{"compound": "AuTa8", "space_group": "#139", "system": "spin-paired calculation", "method": "DFT (r2SCAN)", "volume [Å³/atom]": 18}
{"compound": "CLu3", "space_group": "#164", "method": "r2SCAN+D4", "volume [Å³/atom]": 23}
{"compound": "Hf20Se12Sr", "space_group": "#10", "method": "DFT (r2SCAN)", "volume [Å³/atom]": 22}
{"compound": "AsHfRbS", "space_group": "#160", "method": "DFT (r2SCAN)", "volume [Å³/atom]": 26}
{"compound": "Ag3O6Zr2", "space_group": "#193", "method": "DFT (r2SCAN)", "volume [Å³/atom]": 17}
{"compound": "Sc3B4Cl", "space_group": "P-6m2", "method": "DFT (r2SCAN)", "volume [Å³/atom]": 12}
{"compound": "CsSc2S3", "space_group": "P-3m1", "method": "r2SCAN+rVV10", "volume [Å³/atom]": 23}
{"compound": "N6Zr5", "space_group": "#166", "method": "DFT (r2SCAN)", "volume [Å³/atom]": 13}
{"compound": "ScIn2Se4", "space_group": "R-3m", "method": "vdW-DF-cx", "volume [Å³/atom]": 27}
{"compound": "ErRu2H5", "space_group": "Cmmm", "method": "DFT (r2SCAN)", "volume [Å³/atom]": 9}
{"compound": "Ga3InS5", "space_group": "#5", "method": "r2SCAN+rVV10", "volume [Å³/atom]": 23}
{"compound": "Fe6O7", "space_group": "#5", "method": "r2SCAN+U+rVV10", "volume [Å³/atom]": 11}
{"compound": "GdNaO48V16Zn6", "space_group": "#1", "method": "r2SCANh", "volume [Å³/atom]": 12}
{"compound": "GdAg7TiV7O8F32", "space_group": "P1", "method": "DFT (r2SCAN)", "volume [Å³/atom]": 13}
{"compound": "Cs10Ag5MnTa4Te20", "space_group": "Fddd", "method": "r2SCAN+rVV10", "volume [Å³/atom]": 40}
{"compound": "beta-gallium(III) selenide", "space_group": "#9", "method": "DFT (r2SCAN)", "volume [Å³/atom]": 25, "measured": "volume = 24.56 Å³/atom (diffraction)"}
{"compound": "MgMoO6Pt", "space_group": "#149", "method": "DFT (r2SCAN)", "volume [Å³/atom]": 11}
{"compound": "Bi8Ni4Pb4Tl", "space_group": "#4", "method": "DFT (r2SCAN)", "volume [Å³/atom]": 29}
{"compound": "NiTh3", "space_group": "#63", "system": "spin-paired calculation", "method": "DFT (r2SCAN)", "volume [Å³/atom]": 27}
{"compound": "BiNSr3", "space_group": "#221", "method": "r2SCAN+rVV10", "volume [Å³/atom]": 28}
{"compound": "Ra2ZnTeO6", "space_group": "P63mc", "method": "DFT (r2SCAN)", "volume [Å³/atom]": 15}
{"compound": "skutterudite Ir2S3Sn3", "method": "DFT (r2SCAN)", "volume [Å³/atom]": 21}
{"compound": "AsO5Ta", "space_group": "#62", "method": "DFT (r2SCAN)", "volume [Å³/atom]": 16}
{"compound": "ordered CdSe0.2S0.8", "space_group": "#160", "method": "HSE06+D3", "volume [Å³/atom]": 25}
{"compound": "Cs2CdZn5O7", "space_group": "Pmn21", "method": "r2SCAN+rVV10", "volume [Å³/atom]": 15}
{"compound": "ordered Zr0.75Ti0.25O2", "space_group": "#206", "method": "DFT (r2SCAN)", "volume [Å³/atom]": 11}
{"compound": "Mo2Te6W", "space_group": "#31", "method": "r2SCAN+rVV10", "volume [Å³/atom]": 26}
{"compound": "antifluorite magnesium germanide", "method": "SCAN", "volume [Å³/atom]": 21}
{"compound": "Be2LaN4P", "space_group": "#152", "method": "DFT (r2SCAN)", "volume [Å³/atom]": 10}
{"compound": "Li3MgN3Si", "space_group": "#61", "method": "DFT (r2SCAN)", "volume [Å³/atom]": 10}
{"compound": "Ba24F24HN7", "space_group": "#8", "method": "r2SCANh", "volume [Å³/atom]": 23}
{"compound": "MnPSc", "space_group": "#62", "method": "DFT (r2SCAN)", "volume [Å³/atom]": 15}